DFT results

The (100) surface of SrCu2Sb2 [P4/nmm] (6.8 Å film) was studied in DFT (r2SCAN), where its vacuum work function equals 4.14 eV.
A (10-10)-oriented surface of hcp Ag (4.9 Å thick film) was studied in DFT (PBEsol) (remark: doubtful), where its electronic density of states near the Fermi level (within about 0.2 eV) equals 0.256 states/eV per atom.
An Au substitutional on Ni (next to 8 Ni and 4 Pt) in FePtNi6 [P4/mmm] (with 16.7% gold) was studied in DFT (PBEsol), where its a-axis length equals 3.723 Å, its lattice constant c equals 6.926 Å, its avg. dopant–NN distance (12 neighbors) equals 2.649 Å and its change in average atomic volume equals 7.782 %.
A Zr substitutional on Hf in HfMoN2 [P-6m2] (with 25% zirconium) was studied in revPBE (remark: doubtful: differences from other cells or methods may come from unequal k-meshes, smearings or other settings), where its electronic density of states near the Fermi level (within about 0.4 eV) equals 0.543 states/eV per atom.
NiFe [R-3m] was studied in DFT (PBEsol), where its electronic density of states near the Fermi level (within about 0.2 eV) equals 0.896 states/eV per atom, its average band velocity magnitude at EF equals 3.517 10⁵ m/s, its spin polarization P close to the Fermi level equals -46.13 % and its largest single-site spin moment (m_max) equals 2.447 μB. Experimentally, Fe0.5Ni0.5 (alloy, Fm-3m) has an ordered moment of 2.6 μB (for Fe, neutron diffraction and magnetometry).
A (110)-oriented surface of MoNiSi [F-43m] (3.9 Å thick film) was studied in DFT (PBEsol), where its vacuum work function equals 4.71 eV.
pyrochlore Bi2Sn2O7 [Fd-3m] was studied in SevenNet-0 (machine-learned potential), where its volume equals 14.1 A^3/atom.
Within RPBE, a Bi substitutional on Si in willemite-II Si3N4 (site fraction 1/12) is found to have a calculated widest gap in the density of states around EF of 1.639 eV and a calculated energy separation between the highest filled and lowest empty states of 0.000 eV. In experiments on undoped Si3N4 (amorphous), the band gap is 5.0 eV (298 K).
A sheet of GaSe [P-6m2] (2 layers) was studied in HSE06@PBE, where its calculated minimum vertical band gap equals 2.274 eV. Experiment gives bulk GaSe (P-6m2) a smallest direct gap of 2.13 eV (10 K, quoted from Cingolani 1988).
Within DFT (r2SCAN), an In substitutional on Cd (next to 6 Se) in ordered CdSe0.75S0.25 [Pm-3m] (with 6.25% indium) is found to have an electronic density of states near the Fermi level (within about 0.4 eV) of 0.059 states/eV per atom.
Within DFT (PBEsol), Ba3Sr3Pb2SO [I-42m] is found to have a calculated energy gap of 0.00 eV.
Within rVV10, a nanosheet of ZnWO4 [C2/c] (3-layer stack) is found to have an average nearest-neighbor distance of 1.868 Å, a vertical height h between the lowest and highest atoms of 17.21 Å and an average layer-to-layer distance of 6.360 Å.
The (11-20) surface of SnGe3 [R3m] (4.2 Å film, hydrogen-capped) was studied in DFT (PBE) (remark: doubtful: it includes the strain energy of another functional's geometry), where its γ (relative to bulk and molecular H2) equals 0.346 J/m^2.
Within DFT (PBEsol), a Hf substitutional on Zr in BaSrZrTiO6 [I-4] (site fraction 1/4) is found to have an a-axis length of 5.704 Å, a lattice constant c of 8.112 Å, an avg. dopant–NN distance (6 neighbors) of 2.071 Å and a change in average atomic volume of -0.281 %.
Within DFT (PBEsol), a (110)-oriented surface of cubic Li2S (6.1 Å thick film) is found to have an ionization energy of 5.32 eV.
Within DFT (LDA), Ta2NbC3 [I4/mmm] is found to have an electronic density of states near the Fermi level (within about 0.4 eV) of 0.306 states/eV per atom.